Simulation summary

According to PBE, Pb2HfTiO6 (P4mm) (remark: doubtful) has an electron effective mass m* of 1.01 m_e.
At the SevenNet-l3i5+D3(BJ) (machine-learned potential) level, InAlO3 (R3m) (+1.6% uniaxial strain along [0001], other dimensions held) (remark: without LO-TO splitting) shows a top zone-centre optical mode of 618 1/cm.
According to r2SCAN, a free-standing 2D crystal of InGaSe2 has a mh* (harmonic average over directions) of 3.398 m_e.
At the PBEsol level, YAs (Fm-3m) (cell parameters taken from LaAs) (remark: without LO-TO splitting) shows a top zone-centre optical mode of 118 1/cm.
According to SevenNet-0 (machine-learned potential), BaCo2ZrO6 (P4/mmm) has an elastic constant C44 of 8.18 GPa.
At the PET-MAD-S 1.6 (machine-learned potential) level, HfGeSi4N8 (R3m) shows a formation enthalpy of -0.91 eV atom⁻¹.
According to PBE, TaNbN2 (C2) (ε_[100] = -3.6%, uniaxial) has a mh* (harmonic average over directions) of 0.762 m_e, a strain energy of 29.30 meV per atom and an axial stress under uniaxial loading (tensile positive) of -24.13 GPa.
According to PBE, CdSiBi2 (P3m1) has an average Fermi velocity of 4.226 10⁵ m/s.
At the PBEsol level, Mg2Pd3O8 (P6_3mc) (+2.25% shear deformation between [1-100] and [0001]) shows a mean nearest-neighbour (NN) spacing of 1.980 Å, a minimum first-shell coordination distance d_min of Pd of 1.975 Å and a longest Pd–X distance (X = first-shell neighbor) of 2.033 Å.
According to MACE-MPA-0 (machine-learned potential), SrLaZnTaO6 (F-43m) has a formation enthalpy of -2.89 eV atom⁻¹.
At the PBEsol level, a sheet of MnGaAlS4 (+4.5% uniaxial strain in its plane, at right angles to a shortest lattice vector, other dimensions held) shows a magnetic moment of 0.65 μ_B/atom.
At the PBEsol+D3(BJ) level, Al2NP (P3m1) shows a Voigt–Reuss–Hill shear modulus of 53.77 GPa, an E_Hill of 139.9 GPa, an elastic constant C11 of 186.0 GPa, an elastic constant C12 of 81.77 GPa, an elastic constant C13 of 68.10 GPa and an elastic constant C33 of 249.9 GPa.
According to PBE+D3(BJ), CuSe (P4/nmm) has a V/N of 18.0 Å^3/atom. Experimentally, CuSe (P63/mmc) has a volume of 19.31 Å³/atom (diffraction).
According to r2SCAN, La2Sc2SnSi (I4mm) has a density of states within about 0.2 eV of the Fermi energy of 1.225 states/eV per atom.
According to rigid-ion Morse (force field), SnGeO4 (Cmmm) (ε_[010] = -1.5%, uniaxial) has a wavenumber of the lowest-lying optical phonon at the Brillouin zone centre (negative if imaginary) of 174.7 1/cm.
At the r2SCAN level, Sn2SiGeO8 (Immm) shows a computed electronic band gap of 2.28 eV.